Simulation summary

V4Mo3Al intermetallic (space group No. 123) (double counting: fixed, bands: pbesol, kelvin: 600) was studied in PBEsol+DMFT at 600 K with a fixed double counting, paramagnetic, where its DMFT bandgap Eg in the PM phase equals 0.0 eV, its DMFT mass renormalization equals 1.20, its linear specific-heat coefficient γ (DMFT, per f.u.) equals 14.7 mJ/(mol K²), its max. long-lived local moment mz (DMFT, PM phase) equals 0.10 μ_B and its largest equal-time local moment ⟨m_z²⟩^(1/2) from dynamical mean-field theory (DMFT) equals 1.85 μ_B.
Within DFT-r2SCAN, titanium(II) sulfide (space group No. 187) is found to have a D_calc of 4.47 g/cm³, an energy relative to competing phases of -124 meV/atom, a cohesive energy of 5.47 eV/atom and an electronic DOS g(EF) of 0.15 per eV per atom. As measured, TiS (P63/mmc) has a density of 4.46 g/cm³.
Within DFT-r2SCAN, the indium aluminum oxide InAlO2 (space group No. 166) is found to have a bulk modulus K of 168 GPa.
The (100) surface of chalcopyrite ZnSiAs2 (space group I-42d) was studied in r2SCAN+rVV10, where its surface energy per unit area equals 1.05 J/m^2.
Within DFT-r2SCAN, the magnesium chromium boride MgCr2B2 (space group No. 139) is found to have a cell volume per atom of 11.3 Å3/atom.
the lead tin telluride PbSn3Te4 (space group No. 221) was studied in DFT-HSE06, where its computed smallest direct gap equals 0.21 eV.
K2ZnTe2 (space group P-4m2) was studied in G₀W₀@r2SCAN, where its computed direct–fundamental quasiparticle gap difference (G₀W₀, electron–hole interaction neglected) equals 0.00 eV.
The (0 0 1) face of titanium niobium silicide Ti2NbSi (space group No. 63) was studied in DFT-r2SCAN, where its work function Φ equals 2.82 eV.
the scandium copper arsenide ScCu2As2 (space group No. 164) was studied in DFT-r2SCAN, where its heat of formation equals -0.63 eV/atom.
Ga2 O7 Si2 (space group No. 15) was studied in DFT-r2SCAN, where its D_calc equals 4.20 g/cm³, its energy relative to competing phases equals 27 meV/atom and its cohesive energy equals 5.71 eV/atom.
Within G0W0 with spin-orbit coupling, As1 In3 Te3 (space group No. 8) is found to have a computed band gap of 0.41 eV.
Within DFT-r2SCAN, the (1 0 -1) face of cesium copper cobalt fluoride CsCuCoF6 (space group No. 15) is found to have an ionization potential of 6.93 eV.
the strontium titanium oxide Sr5Ti5O13 (space group No. 83) was studied in DFT-r2SCAN, where its bulk modulus K equals 138 GPa.
Within DFT-r2SCAN, the (11-22) face of Ni2Ga intermetallic (space group No. 194) (without spin polarization) is found to have a work function Φ of 4.60 eV.
Within a photovoltaic cell's simulation (drift-diffusion, with HSE06's gap and AMSET on r2SCAN's bands), Cl3 Ge1 Li1 (space group No. 161) is found to have a light-to-electricity conversion efficiency under the lamp of 0 %.
sarcopside-type nickel orthophosphate was studied in r2SCAN+U, where its computed smallest direct gap equals 4.05 eV. When it is measured, the band gap is 4.74 eV (powder, diffuse reflectance).